Computed values

At the r2SCAN+D3(BJ) level, a (100) slab of rutile IrO2 (6.8 Å slab) shows an average DOS within approximately ±0.2 eV of the Fermi level of 0.715 states/eV per atom.
At the r2SCAN meta-GGA level, perovskite MgGeO3 [Pnma] shows a calculated VBM–CBM gap of 3.88 eV. Experiment gives MgGeO3 (Pbca) an optical gap of 5.68 eV (polycrystal, 295 K, diffuse reflectance).
According to DFT (PBEsol), a (11-20) slab of WC-type NbN [P-6m2] (4.4 Å slab) has a surface energy γ of 3.24 J/m².
According to DFT-LDA, a (11-20) slab of Cd3ZnSe4 [P3m1] (8.4 Å slab) has a calculated lowest direct bandgap of 1.604 eV.
At the rVV10 level, a neutral Sn vacancy in α-SnO [P4/nmm] (under -0.75% of biaxial strain in the (001) plane, 32-atom cell, O-rich) (remark: doubtful: it includes the strain energy of another functional's geometry) shows a defect formation enthalpy ΔH_f of -0.70 eV.
According to HSE06 hybrid DFT, a (110) slab of c-BN (6.4 Å slab) has a calculated VBM–CBM gap of 3.65 eV. As measured, bulk BN (zincblende, F-43m) has a band gap of 6.4 eV (300 K, indirect).
At the r2SCAN meta-GGA level, ferroselite (FeSe2) shows a cell volume per atom of 16.5 A^3/atom. When it is measured, the volume is 16.58 Å³/atom (diffraction).
At the HSE06 hybrid DFT level, a (110) film of InAs (about 11 Å thick) shows a calculated VBM–CBM gap of 1.29 eV.
At the DFT (PBEsol) level, the (001) surface of FeSi-type OsSi [P213] (7.1 Å film) shows an E_vac − E_F of 4.93 eV.
At the DFT (PBEsol) level, Zn substituting for Sn in hexagonal Fe3Sn (dopant: Zn, 16.7%) shows an average DOS within approximately ±0.4 eV of the Fermi level of 0.737 states/eV per atom, a DOS spin polarization near E_F of -26.05 %, a total magnetic moment per cell of 40.97 μ_B and a highest spin moment of any atom of 2.335 μ_B.
According to r2SCAN meta-GGA, Sb substituting for Ge in HfTiGeSi3 [C2] (dopant: Sb, 16.7%) has an a of 4.985 Å, a unit cell dimension b of 8.574 Å, a lattice constant c of 5.056 Å, an average bond length at the dopant site (10 nearest neighbors) of 2.835 Å and a change in average atomic volume of 1.426 %.
At the HSE06 hybrid DFT level, a thin (001)-oriented layer of ZnWO4 (thickness ≈ 7 Å, Se substituted for the outermost O) shows a calculated lowest direct bandgap of 1.159 eV.
According to DFT (PBEsol), Sn2Ge5Si [I-4] has a calculated occupied-unoccupied gap of 0.050 eV.
At the PBE+D3(BJ) level, CrSiTe3 [R-3] (remark: doubtful: the gap is so narrow that the bands may be inverted) shows a hole effective mass m_h* harmonically averaged over directions of 0.630 m_0.
At the DFT (PBE) level, Pt2GeSi [Pm] (remark: doubtful: it includes the strain energy of another functional's geometry) shows a formation enthalpy of -0.55 eV/atom.
At the DFT (PBEsol) level, Cd substituting for Mg in Mg3NH3 [Pm-3m] (1 in 12) shows an a of 4.220 Å, an average bond length at the dopant site (6 nearest neighbors) of 2.178 Å and a change in average atomic volume of 2.195 %.
According to r2SCAN+rVV10, a neutral F interstitial in half-Heusler TiCoSb [F-43m] (24-atom cell, from the pure elements) has a defect formation enthalpy ΔH_f of 0.63 eV.
According to DFT (PBE), a freestanding sheet of Sc4S3Se3 has an IP of 6.49 eV.
According to DFT (PBE), the (001) surface of Nb3N5 [Cmcm] (5.2 Å film) has an electron affinity χ of 4.89 eV.
According to DFT (PBE), Ba2ZnSb2 [Ibam] has a cell volume per atom of 36.8 A^3/atom. Measurements on it find a volume of 35.37 Å³/atom (200 K, diffraction).
According to mBJ, InGa3O6 [Cm] has a calculated widest band gap in the vicinity of the Fermi level of 3.722 eV and a calculated occupied-unoccupied gap of 3.722 eV. When (In0.25Ga0.75)2O3 (alloy) is measured, the band gap is 4.55 eV (film).
According to DFT (PBEsol), a neutral Al vacancy (site 2 of 2) in ScAl2InO6 [R3] (vs. pure elements, 40 atoms/cell) has a defect formation enthalpy ΔH_f of 12.41 eV.
At the DFT (PBE) level, a freestanding sheet of Na2ReI4Br2 shows an IP of 6.03 eV.
At the DFT (PBE) level, PbSnSSe [R3m] shows a minimum optical phonon frequency ω_min at the Γ point (imaginary modes negative) of 26.32 cm^-1.
According to PBE+D3(BJ), WCSe [Pmn2_1] has a formation enthalpy of 0.46 eV/atom.
According to PW91, RbK2AuO [P4/mmm] (remark: doubtful) has a hole effective mass m_h* harmonically averaged over directions of 1.738 m_0.
At the r2SCAN+rVV10 level, Se substituting for Te in WVS2Te2 [P-6m2] (1 in 8) (remark: doubtful: it includes the strain energy of another functional's geometry) shows a substitutional energy of -1.05 eV.
According to MACE-MPA-0 (machine-learned potential), Cs4BaNa7 [P-3m1] has a cell volume per atom of 62.4 A^3/atom.
At the SevenNet-l3i5 (machine-learned potential) level, Co substituting for Ni in B2 NiAl (substitution level 1/16) shows a substitutional energy of 0.08 eV.
At the PET-OMat-S (machine-learned potential) level, Hf4S5ClSe2 [Cm] (near configuration) (remark: doubtful: it includes the strain energy of another functional's geometry) shows a pair interaction energy (negative = attractive) of 0.129 eV.
At the WC level, a neutral Cd vacancy (next to 3 S and 1 Se) in Cd3S2Se [P3m1] (simulation box of 24 atoms) (remark: doubtful: the moment doesn't fit the electron count, so bands are partly filled on this k-mesh) shows a calculated widest band gap in the vicinity of the Fermi level of 0.907 eV and a calculated occupied-unoccupied gap of 0.000 eV.
According to PBEsol0, a neutral W vacancy (6-fold site) in CuGaW2O8 [P2] (24-atom cell) has a calculated occupied-unoccupied gap of 1.894 eV, a total magnetic moment per cell of 2 μ_B and a highest spin moment of any atom of 0.853 μ_B.